| Compound | Space group | Case | Method | Remark | Result | expt. |
|---|---|---|---|---|---|---|
| SnGeO4 | Cmmm, no. 65 | - | LAK | - | E_f -1.92 eV per atom | - |
| delafossite copper indium oxide | R-3m, no. 166 | biaxially strained by -2% in the (0001) plane | GGA-PBE | doubtful | average of the two in-plane principal stresses (tension taken as positive) -3.806 GPa | - |
| wurtzite GaN | P63mc | +1% uniaxial strain along [11-20], other dimensions held | PET-OMat-S+D3(BJ) (machine-learned potential) | - | strain-induced change in total energy 1.230 meV atom⁻¹; longitudinal stress in uniaxial tension (+) or compression (−) 3.376 GPa | - |
| Ag3Cl2Br | P-6m2, no. 187 | - | GGA-PBE | - | E_f -0.40 eV per atom | - |
| Nb2TiVO8 (niobium titanium vanadium oxide) | Cm, no. 8 | biaxially strained by -1.6% in the (001) plane | GGA-PBEsol | - | cell parameter a 12.03 angstrom; lattice parameter b 3.838 angstrom; lattice constant c 6.639 angstrom; theoretical density 4.657 g/cm³; average nearest-neighbour interatomic distance 1.881 angstrom; distance from vanadium to the closest atom in its first coordination shell 1.850 angstrom | - |
| CsTlBrF2 | Imm2, no. 44 | [001] axis strained uniaxially by +2% | GGA-PBE | - | strain-induced change in total energy 0.643 meV atom⁻¹; longitudinal stress in uniaxial tension (+) or compression (−) 0.353 GPa | - |
| SrMgOS | R3m, no. 160 | pressurized to 4 GPa | GGA-PBE | - | average volume per atom 17.1 A^3/atom | - |
| rock-salt VN | Fm-3m | - | GGA-PBE | - | bulk elastic modulus 316 GPa | VN (Fm-3m): bulk modulus 268 GPa (single crystal, film, Voigt-Reuss-Hill average of measured single-crystal elastic constants) |
| L12 NbZn3 | Pm-3m, no. 221 | - | SevenNet-0 (machine-learned potential) | - | aggregate compressional wave velocity VP 4.770 km/s; aggregate shear-wave velocity VS 2.070 km/s; Debye temperature (elastic) 279.9 K | - |
| TaNb3O8 (tantalum niobium oxide) | Cmmm, no. 65 | - | GGA-PBE | - | density of states within about 0.4 eV of the Fermi energy 0.471 states/eV per atom | - |
| Zn5Sb | R32 | - | PET-OMAD-S (machine-learned potential) | - | average volume per atom 18.4 A^3/atom | - |
| Pb2HfTiO6 | R3m | +1% biaxial strain in the (11-20) plane | GGA-PBEsol | - | strain along the (11-20) plane normal -0.760 % | - |
| NbTaC2 (niobium tantalum carbide) | P4/mmm, no. 123 | - | GGA-PBEsol | - | stiffness matrix element C13 103.7 GPa; stiffness matrix element C33 810.9 GPa; stiffness matrix element C44 192.4 GPa | - |
| rhombohedral perovskite lanthanum chromite | - | [0001] axis strained uniaxially by +0.75% | MACE-MPA-0 (machine-learned potential) | - | average volume per atom 12.3 A^3/atom | unstrained LaCrO3 (R-3c): volume 11.79 Å³/atom (diffraction) |
| Ba2TiTaO6 (barium titanium tantalum oxide) | P4/mmm, no. 123 | - | PBE+U | - | density of states within about 0.2 eV of the Fermi energy 0.237 states/eV per atom | - |
| Y2PCl3 | P4/mmm | - | GGA-PBE | - | density of states within about 0.2 eV of the Fermi energy 0.248 states/eV per atom | - |